Within r²SCANh, PZT 50/50 (Pb$_2$ZrTiO$_6$) (#6) is found to have a calculated largest spacing between adjacent energy levels near the Fermi level of 3.496 eV and a calculated HOMO-LUMO gap of 3.496 eV. SnSiO$_4$ (#65) was studied in PBEsol+D3(BJ), where its calculated largest spacing between adjacent energy levels near the Fermi level equals 2.236 eV and its calculated HOMO-LUMO gap equals 2.236 eV. CdZnSSe (#25) (+0.75% biaxial strain in the (100) plane, {100} in the parent tetragonal cell) was studied in HSE06, where its calculated largest spacing between adjacent energy levels near the Fermi level equals 1.973 eV and its calculated HOMO-LUMO gap equals 1.973 eV. Experimentally, Cd0.5Zn0.5S0.5Se0.5 (wurtzite, P63mc) has a band gap of 2.43 eV (film, 300 K, optical transmission). Va$_{\mathrm{N}}$[0] (next to 4 Al) in InGa$_2$Al$_2$N$_5$ (#8) (cell size N$_{atoms}$ = 30) was studied in LDA, where its calculated largest spacing between adjacent energy levels near the Fermi level equals 1.289 eV and its calculated HOMO-LUMO gap equals 0.000 eV.